Simulation summary

MgCu2SiSe4 in Pmn21, Ca substituting for Mg, 1 in 8 | r2SCAN meta-GGA | calculated largest energy gap near the Fermi level 1.374 eV | calculated ε(lowest unoccupied) − ε(highest occupied) 1.374 eV
SrYF5 in C2/c | HSE06 hybrid DFT | calculated largest energy gap near the Fermi level 9.461 eV | calculated ε(lowest unoccupied) − ε(highest occupied) 9.461 eV
W2ZrO8, two-dimensional crystal | HSE12s | calculated largest energy gap near the Fermi level 5.527 eV | calculated ε(lowest unoccupied) − ε(highest occupied) 5.527 eV
ordered InP0.75Sb0.25 in P1, No. 1, neutral vacant In site (Va_In) (site 1 of 4), 32-atom supercell | evGW0@r²SCAN (remark: doubtful) | calculated largest energy gap near the Fermi level 0.283 eV | calculated ε(lowest unoccupied) − ε(highest occupied) 0.283 eV
orthorhombic MgSiN2 in Pna2_1, No. 33, Ru substitutional on Si (Ru_Si), substitution level 1/8 | PBE0 | calculated largest energy gap near the Fermi level 3.169 eV | calculated ε(lowest unoccupied) − ε(highest occupied) 3.169 eV [observed: undoped MgSiN2 (wurtzite-type superstructure, orthorhombic, Pna21): band gap 5.6 eV (powder, X-ray absorption and emission spectroscopy)]
ordered Sc0.625Al0.375N in P4mm, No. 99, neutral vacant N site (Va_N) (site 5 of 6), 32-atom supercell | r2SCAN meta-GGA (remark: doubtful: the moment doesn't fit the electron count, so bands are partly filled on this k-mesh) | calculated largest energy gap near the Fermi level 0.287 eV | calculated ε(lowest unoccupied) − ε(highest occupied) 0.000 eV
InGaAl2O6 in R-3, Cd substituting for In, 1 in 4 | PBEsol+U | calculated largest energy gap near the Fermi level 2.849 eV | calculated ε(lowest unoccupied) − ε(highest occupied) 0.000 eV
MgCd3Zn2O6 in R3 | PBE0 | calculated largest energy gap near the Fermi level 2.471 eV | calculated ε(lowest unoccupied) − ε(highest occupied) 2.471 eV
delafossite GaCuO2 in R-3m, No. 166 | CAM-B3LYP | calculated largest energy gap near the Fermi level 5.895 eV | calculated ε(lowest unoccupied) − ε(highest occupied) 5.895 eV [observed: band gap 2.55 eV (powder, optical absorption)]
ordered Cd0.75Zn0.25S0.25Se0.75 in Pm, No. 6, neutral vacant S site (Va_S), 32-atom supercell | r²SCAN+D4 | calculated largest energy gap near the Fermi level 1.588 eV | calculated ε(lowest unoccupied) − ε(highest occupied) 1.588 eV
PbPdF6 in R-3m, No. 166, Ga substitutional on Pd (Ga_Pd), substitution level 1/4 | r²SCAN+rVV10 | calculated largest energy gap near the Fermi level 2.015 eV | calculated ε(lowest unoccupied) − ε(highest occupied) 0.000 eV
Sr4GeTeI2 in P2/m, No. 10 | HSE06 hybrid DFT | calculated largest energy gap near the Fermi level 0.667 eV | calculated ε(lowest unoccupied) − ε(highest occupied) 0.667 eV
CuScSe2 in P3m1, No. 156, Cd substitutional on Cu (Cd_Cu), substitution level 1/9 | HSE06 hybrid DFT | calculated largest energy gap near the Fermi level 1.666 eV | calculated ε(lowest unoccupied) − ε(highest occupied) 0.000 eV
Al2Ga4InAs7 in R3m, No. 160, neutral Al-on-Ga antisite defect (Al_Ga) (site 4 of 4), 42-atom supercell | PBE0 | calculated largest energy gap near the Fermi level 1.776 eV | calculated ε(lowest unoccupied) − ε(highest occupied) 1.776 eV
ordered MgSiP0.5As1.5 in C2, No. 5 | HSE06 hybrid DFT | calculated largest energy gap near the Fermi level 1.864 eV | calculated ε(lowest unoccupied) − ε(highest occupied) 1.864 eV
ordered CuIn0.5Al0.5S1.5Se0.5 in P1, No. 1 | r²SCAN+rVV10 | calculated largest energy gap near the Fermi level 1.044 eV | calculated ε(lowest unoccupied) − ε(highest occupied) 1.044 eV
ordered In0.625Ga0.25Al0.125N in P3m1, No. 156, neutral vacant Ga site (Va_Ga) (site 2 of 2), 48-atom supercell | DSH | calculated largest energy gap near the Fermi level 0.414 eV | calculated ε(lowest unoccupied) − ε(highest occupied) 0.414 eV | total spin magnetic moment of the cell 3 μB | largest local spin magnetic moment μ_spin 0.664 μB
HgCd4Mg2Se7 in R3m, No. 160, I substitutional on Se (I_Se) (site 3 of 7), substitution level 1/28 | HSE06 hybrid DFT | calculated largest energy gap near the Fermi level 1.337 eV | calculated ε(lowest unoccupied) − ε(highest occupied) 0.000 eV
V2Ba2O7 in C2/m, No. 12 | B3LYP | calculated largest energy gap near the Fermi level 5.154 eV | calculated ε(lowest unoccupied) − ε(highest occupied) 5.154 eV [observed: V2Ba2O7 (P-1): band gap 3.09 eV (powder, UV-visible absorption edge)]
Mn2CaNAs in Cmcm, No. 63, neutral Ca self-interstitial (Ca_i), 30-atom supercell | HSE06 hybrid DFT | calculated largest energy gap near the Fermi level 0.988 eV | calculated ε(lowest unoccupied) − ε(highest occupied) 0.143 eV | total spin magnetic moment of the cell 0.000 μB | largest local spin magnetic moment μ_spin 4.036 μB
ordered Pb2SnS1.5Te1.5 in P3m1, No. 156, Al substitutional on Sn (Al_Sn) (next to 3 S and 3 Te), substitution level 1/6 | r²SCAN+rVV10 | calculated largest energy gap near the Fermi level 0.529 eV | calculated ε(lowest unoccupied) − ε(highest occupied) 0.000 eV
V5S8 in C2/m, No. 12 | LC-ωPBE | calculated largest energy gap near the Fermi level 4.845 eV | calculated ε(lowest unoccupied) − ε(highest occupied) 4.845 eV | largest local spin magnetic moment μ_spin 1.879 μB [observed: ordered moment 1.5 μB (for V, neutron diffraction)]
ordered CdSe0.125Te0.875 in Fmm2, No. 42, neutral vacant Cd site (Va_Cd) (site 1 of 4), 32-atom supercell | r2SCAN meta-GGA | calculated largest energy gap near the Fermi level 1.221 eV | calculated ε(lowest unoccupied) − ε(highest occupied) 0.000 eV
ordered Ga0.8Al0.2As0.8Sb0.2 in R3m, No. 160, Zn substitutional on Al (Zn_Al), substitution level 1/4 | HSE06 hybrid DFT | calculated largest energy gap near the Fermi level 0.694 eV | calculated ε(lowest unoccupied) − ε(highest occupied) 0.000 eV
ordered CdS0.6Te0.4 in Cm, No. 8, Br substitutional on Te (Br_Te), substitution level 1/6 | DFT (PBEsol) | calculated largest energy gap near the Fermi level 0.327 eV | calculated ε(lowest unoccupied) − ε(highest occupied) 0.000 eV [observed: CdS0.6Te0.4 (alloy): optical gap 1.54 eV (film, direct allowed transition, Tauc plot)]
ordered In0.25Ga0.75P0.75As0.25 in Amm2, No. 38, B substitutional on Ga (B_Ga) (next to 1 As and 3 P), substitution level 1/12 | r²SCAN+rVV10 | calculated largest energy gap near the Fermi level 1.154 eV | calculated ε(lowest unoccupied) − ε(highest occupied) 1.154 eV
Zr3GeO8 in Fmm2, No. 42 | rSCAN | calculated largest energy gap near the Fermi level 4.584 eV | calculated ε(lowest unoccupied) − ε(highest occupied) 4.584 eV
TaScS4 in P2/m, No. 10, Bi substitutional on S (Bi_S) (next to 2 Sc and 1 Ta), substitution level 1/16 | r²SCAN+rVV10 | calculated largest energy gap near the Fermi level 0.284 eV | calculated ε(lowest unoccupied) − ε(highest occupied) 0.000 eV
Cd2SnO4 in Pbam, Ag substituting for Cd, 1 in 8 | r²SCAN+D3(BJ) | calculated largest energy gap near the Fermi level 0.527 eV | calculated ε(lowest unoccupied) − ε(highest occupied) 0.527 eV
Cd2MgS2Te in P3m1, No. 156 | RS-DDH+SOC | calculated largest energy gap near the Fermi level 0.950 eV | calculated ε(lowest unoccupied) − ε(highest occupied) 0.950 eV
K2FrF3 in P-3m1, No. 164, Ba substitutional on Fr (Ba_Fr), substitution level 1/9 | HSE06 hybrid DFT (remark: doubtful: the k-mesh, or the interpolation on it, may be too coarse) | calculated largest energy gap near the Fermi level 6.654 eV | total spin magnetic moment of the cell 1 μB
kesterite ZnCu2GeS4 in I-4, No. 82, W substitutional on Ge (W_Ge), substitution level 1/4 | HSE06 hybrid DFT | calculated largest energy gap near the Fermi level 1.185 eV | calculated ε(lowest unoccupied) − ε(highest occupied) 1.185 eV | total spin magnetic moment of the cell 2 μB | largest local spin magnetic moment μ_spin 1.163 μB [observed: undoped ZnCu2GeS4 (I-4): band gap 2.25 eV (single crystal, spectroscopic ellipsometry at room temperature)]